Simulation summary

- hexagonal Al3CoSi2Y3 (No. 189): HSE calculated band-gap energy 0.00 eV
- tetragonal Br2Cl2CrRb2 (No. 139), at the lattice parameters of Rb2MgCl2Br2: SevenNet-l3i5 (machine-learned potential) incompressibility 13 GPa
- β-zinc pyrovanadate (No. 12), -4.5% biaxial strain in (001), no Poisson relaxation: r²SCAN calculated band-gap energy 2.02 eV
- monoclinic ordered YSc1.5Ga0.5N3 (No. 6): WC (remark: doubtful: it includes the strain energy of another functional's geometry) formation energy from the elements -1.60 eV atom⁻¹
- rhombohedral ordered Sn0.5Ge0.5Ga2Se4 (No. 160), at the lattice parameters of SnGeIn4Se8: DFT-LDA near-Fermi-level density of states (DOS, window half-width ≈ 0.4 eV) 0.389 states/eV per atom
- trigonal HfSTaTe3 (No. 156): PET-OMAD-S (machine-learned potential) (remark: doubtful: it includes the strain energy of another functional's geometry) formation energy from the elements -0.70 eV atom⁻¹
- ScAl3BN5 (Cm): r²SCAN me* 0.61 m_e
- columbite-type tin dioxide: GGA-PBEsol (remark: doubtful: two programs disagree under PBEsol) calculated band-gap energy 1.33 eV; vs observed: SnO2 (Pbcn): band gap 3.74 eV (film, optical transmission)